Crystal	Symmetry	Case	Theory	Calculated bandgap energy [eV]	experiment
C4GeSi3	P3m1	lattice fixed to that of PbSi3C4	HSEsol	2.78	-
GeInSb3Te7	P3m1	-	DFT (LDA)	0.00	-
RbOH	P21/m	-0.75% biaxial strain in the (010) plane	hybrid DFT (HSE06)	5.03	-
Mg3ZnO4	R-3m	-	PBEsol0	5.83	-
Al3P2As	P3m1	+2.25% shear strain between [1-100] and [11-20]	DFT (PBEsol)	1.08	-
BaCd2P2	P-3m1	-1.6% biaxial strain in the (0001) plane	HSE06@PBE	1.40	unstrained BaCd2P2 (P-3m1): band gap = 1.46 eV (powder, photoluminescence)
Ge2BiSbTe5	Cm	-0.75% biaxial strain in the (001) plane	DFT (PBEsol)	0.00	-
Li7O6V	R3	-	RPBE	1.87	-